Computed values

Calculations on monoclinic SnGe₅ in #11 (+0.5% equibiaxial strain in (001)) with DFT (r2SCAN) yield a maximum distance from Sn to its first-shell neighbors of 2.635 Å and a (001) out-of-plane strain of -0.254 %.
Calculations on tetragonal Zr₃Te₂ in #139 (+3% equibiaxial strain in (001), other strain components zero) with rev-vdW-DF2 yield a DOS within ~0.2 eV of EF of 0.617 states/eV per atom, a strain energy of 26.77 meV/atom and an average of the two in-plane principal stresses (tension taken as positive) of 5.511 GPa.
With GW (G0W0@r2SCAN), we obtain for triclinic C₁₆H₁₁BrO in #1 a theoretical energy band gap of 4.14 eV.
With mBJ, we obtain for tetragonal InGa₄PSb₄ in #82 (in the unit cell of InAl₄PSb₄) a theoretical smallest direct gap of 0.858 eV.
With DFT (r2SCAN), we obtain for VFe in P4/mmm (remark: doubtful) a volume of 12.7 Å³/atom. When VFe (Pm-3m) is measured, the volume is 12.32 Å³/atom (diffraction).
With GAM, we obtain for Zr6FeZn5 in Immm a total magnetic moment per atom of 0.05 μB/atom.
With hybrid DFT (HSE06), we obtain for monoclinic Cd₄MgS₃Te₂ in #8 a theoretical smallest direct gap of 1.678 eV.
With DFT-PBEsol, we obtain for orthorhombic Rh₅Cu₂ in #71 ([001] axis strained uniaxially by -1.2%) a strain energy of 1.867 meV/atom and a uniaxial stress (tension positive) of -3.766 GPa.